With r²SCAN+rVV10, we obtain for lead substituting for antimony (3-fold site) in rhombohedral SnSb₂Se₂Te₂ [R3m] (12.5% Pb) a unit cell dimension a of 4.187 Å, a mean dopant–neighbour distance over the 3 closest atoms of 2.960 Å and a relative change in mean atomic volume of -0.178 %.

Calculations on orthorhombic Hf₂ZrAl [Pmm2] with DFT (PBEsol) yield a unit cell dimension a of 3.091 Å, a b-axis lattice constant of 4.962 Å and a lattice parameter c of 5.289 Å.

Calculations on nitrogen substituting for oxygen in tetragonal HfO₂ [P4₂/nmc] (under -2% of biaxial strain in the (001) plane, 12.5% N) with DFT (PBEsol) yield a unit cell dimension a of 3.481 Å, a lattice parameter c of 5.208 Å, a mean dopant–neighbour distance over the 2 closest atoms of 2.107 Å and a relative change in mean atomic volume of 0.537 %.

With DFT (PBE), we obtain for orthorhombic GeSi₃O₈ [Cmmm] a unit cell dimension a of 6.046 Å, a b-axis lattice constant of 6.098 Å and a lattice parameter c of 5.500 Å.

With DFT (PBEsol), we obtain for hcp Ag [P6₃/mmc] a unit cell dimension a of 2.871 Å, a lattice parameter c of 4.679 Å, a mass per unit volume of 10.73 g/cm³, a mean nearest-neighbour distance of 2.867 Å and a minimum atomic pair distance r_min of 2.867 Å. When Ag (P63/mmc) is measured, a = 2.93, c = 4.79 Å (diffraction). When Ag (phase not stated) is measured, the density is 10.5 g/cm³ (293 K, cubic).

With DFT (PBEsol), we obtain for silicon substituting for antimony (site 5 of 6) in trigonal GaAlSb₂ [P3m1] (1 in 18) a unit cell dimension a of 4.300 Å, a lattice parameter c of 21.36 Å, a mean dopant–neighbour distance over the 4 closest atoms of 2.427 Å and a relative change in mean atomic volume of -1.530 %.

Calculations on monoclinic Mg₂HgZn₂Te₅ [Cm] with DFT (PBE) yield a unit cell dimension a of 7.843 Å, a b-axis lattice constant of 4.529 Å and a lattice parameter c of 18.72 Å.

With DFT (PBEsol), we obtain for sulfur substituting for germanium in rhombohedral SiGe [R3̄m] (1 in 14) a unit cell dimension a of 3.886 Å, a lattice parameter c of 19.50 Å, a mean dopant–neighbour distance over the 4 closest atoms of 2.470 Å and a relative change in mean atomic volume of -0.068 %.

With DFT (PBEsol), we obtain for monoclinic PdNi₃Si₄ [Pm] a unit cell dimension a of 5.206 Å, a b-axis lattice constant of 3.393 Å, a lattice parameter c of 5.668 Å and a β (conventional cell) of 90.29 degrees.

Calculations on rhombohedral In₃AlP₂As₂ [R3m] with DFT (PBE) yield a unit cell dimension a of 4.212 Å and a lattice parameter c of 41.30 Å.

With r2SCAN meta-GGA, we obtain for indium substituting for aluminum (site 2 of 3) in monoclinic ZrAl₃ [C2/m] (1 in 24) a unit cell dimension a of 5.668 Å, a b-axis lattice constant of 5.671 Å, a lattice parameter c of 9.117 Å, a mean dopant–neighbour distance over the 12 closest atoms of 2.983 Å and a relative change in mean atomic volume of 1.208 %.

Calculations on rhombohedral In₃GaO₆ [R3] with DFT (PBEsol) yield a unit cell dimension a of 5.377 Å and a lattice parameter c of 14.18 Å.

With r2SCAN meta-GGA, we obtain for tetragonal CuIn₅Se₈ [I4̄m2] a unit cell dimension a of 7.966 Å and a lattice parameter c of 11.27 Å.

Calculations on Al2TeSe [R3m] with PBE+D3(BJ) yield a unit cell dimension a of 3.901 Å, a lattice parameter c of 24.93 Å, a mass per unit volume of 3.951 g/cm³, a mean nearest-neighbour distance of 2.549 Å and an average layer-to-layer distance of 8.310 Å.

With DFT (PBEsol), we obtain for cadmium substituting for indium in a sheet of InGaSSe (1 in 9) a unit cell dimension a of 3.813 Å, a vertical distance between the top and bottom atoms of 5.021 Å, a mean dopant–neighbour distance over the 4 closest atoms of 2.527 Å and a change in the in-plane area per atom of 1.111 %.

With DFT (PBEsol), we obtain for Heusler FeCo2Ge [Fm-3m] a unit cell dimension a of 5.648 Å, a mass per unit volume of 9.082 g/cm³, a mean nearest-neighbour distance of 2.446 Å and a minimum atomic pair distance r_min of 2.446 Å. Measurements on it find a = 5.738 Å (Heusler).

With DFT (PBEsol), we obtain for bromine substituting for sulfur (site 1 of 3) in monoclinic Rb₂GeS₃ [C2/m] (16.7% Br) a unit cell dimension a of 13.72 Å, a b-axis lattice constant of 6.822 Å, a lattice parameter c of 10.06 Å, a ⟨d_NN⟩ at the dopant site of 2.903 Å and a relative change in mean atomic volume of 4.653 %.

Calculations on I substituting for Br in ZrBr3 [P63/mcm] (5.56% I) with PBE+D3(BJ) yield a unit cell dimension a of 6.781 Å, a lattice parameter c of 6.207 Å, a mean dopant–neighbour distance over the 2 closest atoms of 2.879 Å and a relative change in mean atomic volume of 2.008 %.

Calculations on Ga4Al2N3P3 [P3m1] with DFT (PBE) yield a unit cell dimension a of 3.521 Å and a lattice parameter c of 17.50 Å.

With r2SCAN meta-GGA, we obtain for monoclinic TaW [P2/m] a unit cell dimension a of 2.811 Å, a b-axis lattice constant of 4.569 Å and a lattice parameter c of 10.51 Å.

With DFT (PBEsol), we obtain for tetragonal Ga₂Al₂NSb₃ [P4̄m2] a unit cell dimension a of 4.059 Å, a lattice parameter c of 11.50 Å, a mass per unit volume of 5.018 g/cm³, a mean nearest-neighbour distance of 2.450 Å and an average bond length from N to its 4 closest atoms of 2.189 Å.

With r2SCAN meta-GGA, we obtain for tetragonal Pb₂HfTiO₆ [I4mm] a unit cell dimension a of 5.671 Å and a lattice parameter c of 8.318 Å.

With DFT (PBEsol), we obtain for rhombohedral Ge₃Si₃N₈ [R3] a unit cell dimension a of 9.373 Å and a lattice parameter c of 11.51 Å.

With DFT (PBEsol), we obtain for monoclinic InGa₂As₃ [Cm] (under +0.8% of biaxial strain in the (10-10) plane ({211} on the underlying cubic axes)) a unit cell dimension a of 7.063 Å, a b-axis lattice constant of 4.137 Å and a lattice parameter c of 10.17 Å.